PET-OMAD-S (machine-learned potential) run on intermetallic Au₃Ag₇(100) slab [C2/m, monoclinic], 7.9-Å-thick slab finished: surface energy = 1.23 J/m²
PBEsol run on intermetallic Ni₂In₃(112̄0) slab [P3̄m1, trigonal], 8.7-Å-thick slab finished: density of states within about 0.2 eV of the Fermi level = 0.482 states/eV per atom
r2SCAN run on Pt2Se3Te [P3m1], neutral Se-on-Pt antisite (site 3 of 4), 36-atom cell, from the pure elements (remark: doubtful: it includes the strain energy of another functional's geometry) finished: formation energy = 1.95 eV
r2SCAN run on K2Li2SnTe4 [Fmm2], (110) surface, 13.0 Å film finished: calculated smallest direct gap = 1.585 eV
BEEF-vdW run on intermetallic Mg₅In₆Al [Immm, orthorhombic] finished: density of states within about 0.4 eV of the Fermi level = 0.411 states/eV per atom
MACE-MPA-0 (machine-learned potential) run on MnPt2Pd6 [C2/m] (remark: not the ground state) finished: bulk modulus = 170 GPa
PBEsol run on silver zinc aluminum selenide (AgZn₂AlSe₄) [I4̄2m, tetragonal], (100) surface plane, 14.4-Å-thick slab finished: electron affinity = 4.80 eV
PET-OMat-S (machine-learned potential) run on Nb2CuC [P63/mmc], (11-20) surface, 6.2 Å film finished: surface energy = 2.11 J/m²
HSE06 run on ordered CdS₀.₇₅Se₀.₂₅ [R3m, rhombohedral], v_Se⁰ defect (site 1 of 2), 48-atom supercell finished: calculated widest gap near the Fermi level = 1.732 eV, calculated gap between filled and empty levels = 1.732 eV
r2SCAN-L run on Y₄AsP₂ [P2₁/m, monoclinic], v_P⁰ defect, 28-atom supercell finished: density of states within about 0.4 eV of the Fermi level = 0.666 states/eV per atom
HSE06 run on intermetallic Mg₃Rh₃In [R3̄m, rhombohedral], Ir_Rh defect, 1 of 12 replaced finished: density of states within about 0.4 eV of the Fermi level = 0.220 states/eV per atom
LDA (VWN) run on hexagonal Fe₃Sn finished: density of states within about 0.4 eV of the Fermi level = 0.845 states/eV per atom, spin polarisation near the Fermi level = -26.52 %, largest spin moment on one atom = 2.284 μB [experimental value: ordered moment 2.2 μB (for Fe, saturation magnetisation)]
DD-r2SCANH run on silver zinc aluminum telluride (AgZn₂AlTe₄) [I4̄2m, tetragonal], Ga_Al defect, 1 of 4 replaced finished: calculated widest gap near the Fermi level = 1.999 eV, calculated gap between filled and empty levels = 1.999 eV
r2SCAN run on titanium gold gallium carbide (Ti₄AuGaC₂) [P6̄m2, hexagonal] (remark: doubtful: the average over energy may be far from the value at the Fermi level itself, and can even change the other way) finished: density of states within about 0.4 eV of the Fermi level = 0.537 states/eV per atom
HISS+SOC run on AuAsO₃(100) slab [C2/m, monoclinic], 9.7-Å-thick slab (remark: doubtful: it includes the strain energy of another functional's geometry) finished: surface energy = 0.54 J/m²
r2SCAN run on In₄N₂PSb [Amm2, orthorhombic] finished: density of states within about 0.4 eV of the Fermi level = 0.160 states/eV per atom